Computed values

Cr3Sb8W [No. 89], biaxial ε_∥ = -2.4%, (110) plane / PET-OMat-S (machine-learned potential) / frequency of the lowest Γ-point optical mode (negative values denote imaginary frequencies): 62.19 cm-1
AuCNiY2 [No. 123] / MACE-MPA-0 (machine-learned potential) / average volume per atom: 18.5 Å3/atom
F4Se [No. 4] / r²SCAN+D3(BJ) (remark: doubtful: it relaxed to a cell whose proportions differ from the given one's by over 8%; without LO-TO splitting) / maximum zone-center phonon frequency (no LO-TO splitting): 722 cm-1
AgNi2Ta [No. 139] / GGA-PBEsol / average volume per atom: 13.5 Å3/atom
AgAuSn [No. 166] / GGA-PBEsol / frequency of the lowest Γ-point optical mode (negative values denote imaginary frequencies): 35.57 cm-1
AsCaClMg3Se2 [No. 71] / HSE / average distance from Mg to its 6 nearest neighbors: 2.818 angstrom
CuLaS2 [No. 156], pressurized to 3 GPa / GGA-PBEsol / average volume per atom: 21.0 Å3/atom; vs experiment: CuLaS2 (P21/c) at ambient pressure: volume = 20.86 Å³/atom (diffraction)
ordered In0.5Al0.5P0.5Sb0.5 [No. 115] / r²SCAN / isotropic aggregate V_S: 2.714 km/s / elastic Debye temperature θ_D: 298.7 K